PET-OMAD-S+D3(BJ) (machine-learned potential) gives AgIn3Sb2Te2 in P-4m2, #115 (+3% biaxial strain in the (001) plane) an average volume per atom of 33.1 Å3/atom.
r²SCAN gives TeSe3O8 in C2, #5 an orientationally averaged electronic relative permittivity ε_r,∞ of 4.629 and a directionally averaged long-wavelength refractive index of 2.151.
GFN1-xTB (tight binding) gives rock-salt lead selenide in Fm-3m, #225 (-3.6% uniaxial strain along [111], other dimensions held) a lowest zone-centre optic mode frequency (negative when imaginary) of -44.49 cm^-1.
HSE gives YCo3B2 in P6/mmm, #191 (at 10 GPa) (remark: without LO-TO splitting) a highest phonon wavenumber at q = 0 (without LO–TO splitting) of 638 cm^-1.
r²SCAN predicts that LiInP in P-3m1, #164 has a hole eff. mass (directional harmonic avg.) of 0.224 m₀.
r²SCAN+D3(BJ) gives rhombohedral Bi2Te3 in R-3m (at 4.5 GPa) a lowest zone-centre optic mode frequency (negative when imaginary) of 47.10 cm^-1, an average κ_L at 300 K of 3.398 W/m·K, a lattice thermal conductivity perpendicular to the c axis at 300 K of 3.575 W/m·K, a lattice thermal conductivity κ_L along c at 300 K of 3.044 W/m·K and an isotopically pure lattice thermal conductivity κ_pure at 300 K, averaged over x, y and z of 3.435 W/m·K. Experimentally, Bi2Te3 (R-3m) at ambient pressure has a thermal conductivity of 1.29 W/(m K) (single crystal, along c). Experimentally, Bi2Te3 (hexagonal layered, R-3m) at ambient pressure has a thermal conductivity of 2 W/(m K). Experimentally, Bi2Te3 (rhombohedral, R-3m) at ambient pressure has a thermal conductivity of 1.5 W/(m K) (in the basal plane, approximate value).
r²SCAN predicts that AgBiO2 in C2/m, #12 has a computed E_gap of 1.78 eV.
GGA-PBEsol predicts that Sr2CaSbBr3 in P4/mmm, #123 has a bulk modulus of 30 GPa.
HSE gives NaCaSeCl in R3m, #160 a computed smallest valence-to-conduction band gap at the same k-point of 3.717 eV.
rVV10 gives Ge4F4I3Br in Cm, #8 an isotropic shear modulus μ (Hill approximation) of 9.11 GPa, an aggregate Young's modulus Y (VRH) of 23.09 GPa, a highest zone-center phonon frequency of the computed cell of 424.6 cm^-1 and a Poisson's ratio (Voigt–Reuss–Hill average) of 0.267.
GGA-PBEsol predicts that CuNiGe3O8 in Cm (-2.25% biaxial strain in the (100) plane, other dimensions held) (remark: doubtful: two programs disagree under PBEsol) has a computed E_gap of 0.24 eV.
r²SCAN gives BaMgAg2Al2 in P-3m1, #164 a formation energy per atom of -0.24 eV atom⁻¹.
LDA predicts that Rb2YSbTe4 in P2/m (remark: doubtful) has a hole eff. mass (directional harmonic avg.) of 0.398 m₀.
HISS+SOC predicts that Sn5Se3Te2 in C2/m, #12 (on the lattice of Pb5Se3Te2) has a computed smallest valence-to-conduction band gap at the same k-point of 0.252 eV.
MACE-MPA-0 (machine-learned potential) gives Hf2V3Cu in R-3m, #166 an average volume per atom of 16.0 Å3/atom.
r²SCAN predicts that La6Al3Zn2Cd in Cmmm, #65 has an average nearest-neighbor distance around Zn (CN = 14) of 3.532 Å.
HSE gives cubic Laves phase HfNi2 an average volume per atom of 13.6 Å3/atom. In experiments on HfNi2 (Fd-3m), the volume is 13.72 Å³/atom (diffraction).
GGA-PBEsol predicts that PtTe2 (platinum ditelluride) in P-3m1, #164 (remark: without LO-TO splitting) has a highest phonon wavenumber at q = 0 (without LO–TO splitting) of 170 cm^-1.
GGA-PBEsol gives CsRbS in R-3m, #166 a m_e* of 0.34 m₀.
r²SCAN predicts that Rh3Pd2PtO6 in C2/m, #12 has a mass density of 9.387 g/cm^3, an average distance from each atom to its closest neighbor of 2.003 Å, a lattice parameter a of 5.238 Å, a b lattice parameter of 9.074 Å, a lattice constant c of 6.296 Å and a conventional unit-cell parameter β of 106.1 deg.
PBEsol+D3(BJ) gives BiSbS2F2 in Pmn2_1, #31 (remark: doubtful: it includes the strain energy of another functional's geometry) a formation energy referenced to the Pnma phases of BiSF and SbSF of 4.172 meV per atom.
PET-MAD-S 1.6 (machine-learned potential) predicts that AgHgSc2Au4Si4 in Imm2, #44 has an isotropic shear modulus μ (Hill approximation) of 32.94 GPa, an aggregate Young's modulus Y (VRH) of 88.69 GPa, a highest zone-center phonon frequency of the computed cell of 363.3 cm^-1, a formation energy referenced to the P-6m2 phases of HgScAu2Si2 and AgScAu2Si2 of 3.897 meV per atom, a Poisson's ratio (Voigt–Reuss–Hill average) of 0.346 and a longitudinal sound speed in the polycrystalline material of 3.731 km s⁻¹.
r²SCAN predicts that PdAu in Cm has a DOS near E_F (about ±0.4 eV) of 0.871 states/eV per atom, a highest zone-center phonon frequency of the computed cell of 183.5 cm^-1 and a ΔH_mix from the P63/mmc end members Pd and Au of -97.59 meV per atom.
r²SCAN+rVV10 gives HgGaI in P3m1, #156 a formation energy per atom of -0.29 eV atom⁻¹.
GGA-PBEsol gives CdAg6Al in P4/mmm, #123 (remark: without LO-TO splitting) a highest phonon wavenumber at q = 0 (without LO–TO splitting) of 206 cm^-1.
BLYP gives MgMo2O4 in Fd-3m, #227 (at 12 GPa) a DOS near E_F (about ±0.4 eV) of 0.485 states/eV per atom.
GGA-PBEsol gives NbMnGa in I4mm, #107 (remark: without LO-TO splitting) a highest phonon wavenumber at q = 0 (without LO–TO splitting) of 275 cm^-1.
r²SCAN+SOC predicts that Zn3Hg3Se2S4 in Cm, #8 has a m_e* of 0.09 m₀.
HSE predicts that Mg2IrAl3 in R-3m, #166 has a computed E_gap of 0.00 eV.
GGA-PBEsol predicts that Cs2SnCl5I in I4mm, #107 has a bulk modulus of 11 GPa.
HSE predicts that Hf2PtSSe5 in P3m1 has a m_e* of 0.48 m₀.
GGA-PBEsol predicts that Sc2AsN in P4/mmm, #123 has a DOS near E_F (about ±0.2 eV) of 0.080 states/eV per atom, an isotropic shear modulus μ (Hill approximation) of 86.86 GPa, an aggregate Young's modulus Y (VRH) of 210.8 GPa, a c11 of 234.2 GPa, a c12 of 81.44 GPa and a c13 of 51.09 GPa.